| formula | symmetry | case | observed | theory | remark | result |
|---|---|---|---|---|---|---|
| m-lanthanum orthovanadate | - | - | volume = 13.90 Å³/atom (293 K, diffraction) | r²SCAN | - | atomic volume 13.9 Å³/atom |
| tetragonal Co2NiSi | I-4m2 | (1 1 2) surface, slab: large | - | r²SCAN | - | E_ads(H) from r2SCAN -0.75 eV |
| calcium metagermanate perovskite | Pnma | (2 1 0) surface | - | r²SCAN | - | surface energy γ 1.28 J m-2 |
| trigonal Bi2CNb2 | P-3m1 | - | - | r²SCAN | - | net spin moment 0.00 Bohr magnetons per atom |
| La2WO6 | P212121 | - | - | r²SCAN | - | bulk modulus B 113 GPa |
| orthorhombic O4SiV2 | Imma | - | - | r²SCAN | - | maximum atomic magnetic moment μ_max 2.11 μB; μ0M 0.00 T; E(lowest non-FM order) − E(FM) -347 meV per magnetic atom |
| tetragonal GaTi3 | I4/mmm | (0 0 1) surface | - | r²SCAN | - | surface energy γ 1.86 J m-2 |
| Ta2MnCo3 | R-3m | (21-31) surface | - | r²SCAN | - | surface energy γ 2.91 J m-2 |
| orthorhombic Br2Ga2HgS3 | Amm2 | - | - | r2SCAN+rVV10 | - | calculated density 4.95 g cm⁻³; energy above the convex hull of competing phases 21 meV/atom; atomisation energy per atom 3.07 eV/atom |
| Na2Cu2MgZnTe4 | Pm | - | - | r²SCAN | - | computed bandgap energy 0.94 eV |
| MnIr4 | P21/c | - | - | r²SCAN | - | formation energy -0.18 eV/atom |
| MnSc2O4 | Cmcm | - | - | r2SCAN+U | - | calculated density 4.41 g cm⁻³; energy above the convex hull of competing phases 76 meV/atom |
| Ba4Cu3ReO12 | I4/mmm | - | - | r2SCAN+U | the magnetic order is undecided | maximum atomic magnetic moment μ_max 0.72 μB; μ0M 0.09 T; magnitude of the spin polarization at the Fermi level 100 % |
| Ni9RuCu2 | P-3m1 | (10-10) surface | - | r²SCAN | - | surface energy γ 2.34 J m-2 |
| rhombohedral ordered SrTe0.5Se0.5 | R-3m | - | - | the study of doping limits (r2SCAN+rVV10, against HSE06's band edges) | - | p-type doping limit above the VBM -0.49 eV; n-type pinning energy below the CBM -1.36 eV; larger of the doping-limit offsets EC − E_lim(n) and E_lim(p) − EV -0.49 eV |
| tetragonal diantimony pentoxide (Sb2O5) | P42/mnm | - | Sb2O5 (phase not stated): band gap = 3.0 eV (anodic passive film on the metal) | HSE | - | computed bandgap energy 3.23 eV |
| cubic GeO7V2 | Pa-3 | - | - | r2SCAN+U | - | formation energy -2.16 eV/atom |
| trigonal Ge2I24Mn13 | P-3 | (0001) surface | - | r²SCAN | - | ionization potential (IP) 5.47 eV |
| Ta2C | P3m1 | (10-13) surface | - | r²SCAN | - | surface energy γ 2.91 J m-2 |
| senarmontite (diantimony trioxide) | - | - | density = 5.5 g/cm³ (senarmontite, 298 K); Sb2O3 (phase not stated): cohesive energy = 4.14 eV per atom (heats of formation) | r²SCAN | - | calculated density 5.37 g cm⁻³; energy above the convex hull of competing phases -57 meV/atom; atomisation energy per atom 4.13 eV/atom |
| Ti4Au5C3 | P63/mmc | (0001) surface | - | r²SCAN | - | surface energy γ 0.93 J m-2 |
| tetragonal AlPt5Ta | P4/mmm | (1 1 3) surface | - | r²SCAN | - | surface energy γ 1.96 J m-2 |
| trigonal SbTe2 | P-3m1 | - | - | r2SCAN+rVV10 | - | atomic volume 31.8 Å³/atom |
| orthorhombic Hg3K2S4 | Pbcn | - | Hg3K2S4 (phase not stated): density = 5.68 g/cm³ (orthorhombic, X-ray density) | r2SCAN+rVV10 | - | calculated density 5.72 g cm⁻³; energy above the convex hull of competing phases -26 meV/atom; atomisation energy per atom 2.52 eV/atom |